Simulation summary

With RPBE, we obtain for a (103) slab of BaMg$_{5}$Cu$_{2}$ (Immm, no. 71) an O adsorption energy (RPBE) of -1.69 eV.
With the study of doping limits (r2SCAN+rVV10, against HSE06's band edges), we obtain for MgGa$_{2}$Te$_{2}$S$_{2}$ (R$\bar{3}$m, no. 166) an n-type doping limit (E$_{CBM}$ − E$_{F}$) of -0.12 eV, a p-type doping limit relative to the valence band maximum of 0.46 eV and a lower of the n-type and p-type doping limits of -0.12 eV.
With DFT (r2SCAN), we obtain for CaYAlO$_{4}$ (Cmcm, no. 63) a volume per atom of 11 Å3/atom.
Calculations on Cs$_{2}$Zn$_{3}$S$_{4}$ (Ibam, no. 72) with DFT (r2SCAN) yield a heat of formation of -1.2 eV/atom.
With DFT (r2SCAN), we obtain for Sr$_{6}$Co$_{5}$O$_{15}$ (R32, no. 155) (remark: the magnetic order is undecided) a largest local moment of 0.92 Bohr magnetons, a magnetisation μ$_{0M}$ of 0.11 T, an abs(P(E$_{F}$)) of 100 % and an energy of the lowest non-ferromagnetic order relative to the ferromagnetic state of 1 meV per magnetic atom.
Calculations on a (0001) slab of MoRu$_{3}$ (P6$_{3}$/mmc, no. 194) with DFT (r2SCAN) yield a WF of 4.6 eV.
With r2SCAN+rVV10, we obtain for TlAgHgSe$_{3}$ (Cm, no. 8) a volume per atom of 29 Å3/atom.
Calculations on LaGeSbO6 (P312) with r2SCAN+rVV10 yield a modulus of rigidity of 65 GPa and an elastic modulus (E) of 170 GPa.
With DFT (r2SCAN), we obtain for ilmenite-type MgGeO$_{3}$ (R$\bar{3}$, no. 148) a r2SCAN high-frequency relative permittivity of 3.39.
Calculations on weberite-type Ag$_{2}$NiCrF$_{7}$ with r2SCAN+U yield a modulus of rigidity of 26 GPa and an elastic modulus (E) of 70 GPa.
Calculations on Ta in dilute solid solution in Ti$_{3}$InC$_{2}$ MAX phase with DFT (r2SCAN) yield a solution energy of Ta of -1.36 eV, an enthalpy of solution of Ta at saturation of -0.48 eV and a Ta-induced volume change per dopant atom of 1.5 Å^3.
Calculations on wurtzite CdTe with r2SCAN+rVV10 yield a calculated smallest direct gap of 1.23 eV. Measurements on CdTe (P63mc) find a band gap of 1.47 eV (film, UV-Vis absorption).
Calculations on the (0001) surface of SrInReO6 (P-31c) with DFT (r2SCAN) yield a surface energy γ of 0.7 J/m².
With RPBE, we obtain for a (101) slab of tetragonal Ni$_{12}$P$_{5}$ a C adsorption energy (RPBE) of 2.274 eV, an adsorption energy of CH$_{3}$ calculated with the RPBE functional of 0.47 eV and an E$_{ads}$(C) − E$_{ads}$(CH$_{3}$) (RPBE) of 1.80 eV.
With hybrid DFT (HSE06), we obtain for AgCdInS$_{3}$ (P2$_{1}$, no. 4) a calculated bandgap of 1.7 eV.
With the study of adsorption in HSE06+D4 (starting from r2SCAN+rVV10's structures), we obtain for a (100) slab of CsI$_{5}$ (Cmcm, no. 63) a CO adsorption energy (HSE06+D4) of -0.22 eV.